{"compound": "tetragonal Cl2KOSc", "space_group": "P4/mmm", "method": "r²SCAN", "magnetic moment per atom [μ_B/atom]": 0.00}
{"compound": "tetragonal Al2Mn2Si2Zn", "space_group": "I4/mmm", "method": "r²SCAN", "volume [Å^3/atom]": 12.2}
{"compound": "tetragonal Be3Ca2O5", "space_group": "P-42_1m", "method": "r²SCAN", "density [g cm⁻³]": 2.79, "cohesion energy [eV/atom]": 5.87, "observed": "Be3Ca2O5 (Fm-3m): density 2.71 g/cm³ (single crystal, X-ray diffraction)"}
{"compound": "monoclinic MgO4SrTi", "space_group": "P2/c", "method": "r²SCAN", "density [g cm⁻³]": 4.06, "energy above the convex hull of competing phases [meV per atom]": 131, "cohesion energy [eV/atom]": 5.98}
{"compound": "tetragonal Li3MnSb2", "space_group": "P4_2/nmc", "method": "r²SCAN", "maximum on-site magnetic moment [μB]": 4.09, "magnetization [T]": 0.37, "unsigned degree of spin polarisation at EF [%]": 100, "energy of the lowest non-ferromagnetic order relative to the ferromagnetic state [meV per magnetic atom]": 40}
{"compound": "tetragonal Cl6MnNiRb2", "space_group": "P4/mmm", "method": "r²SCAN+U+rVV10", "magnetic moment per atom [μ_B/atom]": 0.00}
{"compound": "Ba2CrRuO6", "space_group": "P63mc", "system": "transition: Curie", "method": "PBE force theorem", "Curie-Weiss temperature ΘCW from force-theorem exchange parameters [K]": -782, "magnon bandwidth W (force theorem) [meV]": 229}
{"compound": "AlB2-type B2Be", "method": "r²SCAN", "density [g cm⁻³]": 2.38, "cohesion energy [eV/atom]": 5.25, "electronic density of states at the Fermi level N(EF) [per eV per atom]": 0.154, "observed": "B2Be (phase not stated): density 2.42 g/cm³ (pycnometry)"}
{"compound": "monoclinic Br5Nb", "space_group": "C2/m", "method": "r²SCAN", "volume [Å^3/atom]": 33.9, "observed": "Br5Nb (P-1): volume 30.28 Å³/atom (215 K, diffraction)"}
{"compound": "α-C2La", "method": "r²SCAN", "volume [Å^3/atom]": 17.1, "observed": "volume 16.95 Å³/atom (diffraction)"}
{"compound": "Cs4Mg2MoP4", "space_group": "P-42m", "method": "r²SCAN", "maximum on-site magnetic moment [μB]": 1.05, "magnetization [T]": 0.00, "energy of the lowest non-ferromagnetic order relative to the ferromagnetic state [meV per magnetic atom]": -24.6}
{"compound": "NiMn2NbO6", "space_group": "P1", "method": "r²SCAN", "density [g cm⁻³]": 5.48, "cohesion energy [eV/atom]": 5.60}
{"compound": "hexagonal NaNb3Se6", "space_group": "P-62m", "method": "r²SCAN+rVV10", "density [g cm⁻³]": 5.37, "energy above the convex hull of competing phases [meV per atom]": 7, "cohesion energy [eV/atom]": 4.87, "electronic density of states at the Fermi level N(EF) [per eV per atom]": 0.68}
{"compound": "LaCuGa3", "space_group": "I4mm", "method": "GGA-PBE", "magnetic moment per atom [μ_B/atom]": 0.00}
{"compound": "monoclinic ClFOV", "space_group": "Cc", "method": "r²SCAN+U", "B0 [GPa]": 38}
{"compound": "trigonal Ir2P3RhTh3", "space_group": "P-3m1", "method": "r²SCAN", "formation enthalpy [eV/atom]": -1.41}